formula, space group, system, functional, remark, result, measured
Sr4N2HBr, R-3m, -, DFT-PBEsol, -, atomic volume 21.5 A^3/atom, -
Ti3GeO, Pm-3m, on the lattice of Ti3PbO, hybrid DFT (HSE06), doubtful, longitudinal acoustic velocity (polycrystalline average) 5.106 km/s; transverse acoustic velocity vT in polycrystalline form 3.851 km/s; Debye temperature from elastic constants 493.2 K, -
IrCu11, P-62m, -1.5% biaxial strain in the (11-20) plane, DFT (r2SCAN), -, unit-cell edge length a 4.393 Å; c-axis lattice parameter 8.243 Å; volumetric mass density 10.58 g cm⁻³; nearest-neighbor distance averaged over all atoms 2.498 Å; d_min(Ir–first shell) 2.527 Å; maximum first-shell Ir–neighbour separation r_max 2.575 Å, -
Sn2ZrHfS8, C2/m, -, DFT (LDA), -, calculated energy band gap 0.21 eV, -
Cd2CaS3, C2/m, -, DFT (r2SCAN), -, harmonic mean of the directional hole effective masses 0.521 m_e; isotropic shear modulus μ (Hill approximation) 34.90 GPa; aggregate Young's modulus Y (VRH) 90.43 GPa; νH 0.295; longitudinal acoustic velocity (polycrystalline average) 5.052 km/s, -
chromium(II) oxide (CrO), P4_2/mmc, "-2.4% biaxial strain in the (001) plane, other dimensions held", SCAN0, -, magnetic moment per atom 0.00 μB per atom, -
SnGa3Co4, R-3m, -, DFT (r2SCAN), -, transverse acoustic velocity vT in polycrystalline form 2.725 km/s; Debye temperature from elastic constants 391.2 K, -
AlAgSiSe4, I-4, -, DFT (r2SCAN), -, harmonic mean of the directional hole effective masses 0.922 m_e, -
CuCo2Ca2O5, Amm2, +2% biaxial strain in the (001) plane, DFT (r2SCAN), -, unit-cell edge length a 3.268 Å; b-axis lattice constant 3.900 Å, -
Na2Al2As3, P21/c, +2.4% biaxial strain in the (010) plane, hybrid DFT (HSE06), -, atomic volume 23.7 A^3/atom, unstrained Na2Al2As3 (P21/c): volume = 22.70 Å³/atom (diffraction)
Ta3Zn, Pm-3n, -, DFT (LDA), doubtful, N(E) within ~0.2 eV of EF 1.231 states/eV per atom, -
GaCu2Mn, Fm-3m, started as I4/mmm, DFT (LDA), -, atomic volume 12.1 A^3/atom, -
BaRbTeF, P4/nmm, -, DFT (r2SCAN), -, calculated energy band gap 2.10 eV, -
HgYCsSe3, Cmcm, +0.75% uniaxial strain along [010], PET-OMAD-S+D3(BJ) (machine-learned potential), -, strain energy per atom 0.147 meV/atom; longitudinal stress in uniaxial tension (+) or compression (−) 0.224 GPa, -
Be5Hg3S7Se, P3m1, +1.6% biaxial strain in the (10-10) plane, hybrid DFT (HSE06), -, c-axis lattice parameter 25.62 Å; volumetric mass density 5.220 g cm⁻³; nearest-neighbor distance averaged over all atoms 2.218 Å; d_min(Hg–first shell) 2.478 Å; maximum first-shell Hg–neighbour separation r_max 2.539 Å; ε⊥ (normal to the (10-10) plane) -1.256 %, -
In3BiTe2, I4/mmm, -, hybrid DFT (HSE06), -, calculated energy band gap 0.00 eV, -
PNS2Cl6, Immm, -, HSE06+D3, -, calculated energy band gap 2.72 eV, -
MoAu5, P-62m, +1% biaxial strain in the (0001) plane, DFT (r2SCAN), -, magnetic moment per atom 0.20 μB per atom, -
ScHg2RbTe4, I222, +2.25% shear strain between [010] and [100], hybrid DFT (HSE06), -, calculated energy band gap 2.06 eV, -
GaZnCuO3, P3m1, -, RPA@r2SCAN, -, formation energy from the elements -1.37 eV per atom, -
H4NiNBr3, P6_3, -, hybrid DFT (HSE06), -, maximum atom-resolved spin moment 1.607 Bohr magnetons, -
RhW2Ti3, I4/mmm, I4/mmm order with 56% unlike pairs, PET-MAD-S 1.6 (machine-learned potential), -, formation energy from the elements -0.29 eV per atom, -
CaCu2Zn3O6, P31m, -, DFT (r2SCAN), -, bulk modulus B 133 GPa, -
Ni6CoSb, P4/mmm, +1% biaxial strain in the (110) plane, DFT (r2SCAN), -, ε⊥ (normal to the (110) plane) -0.762 %, -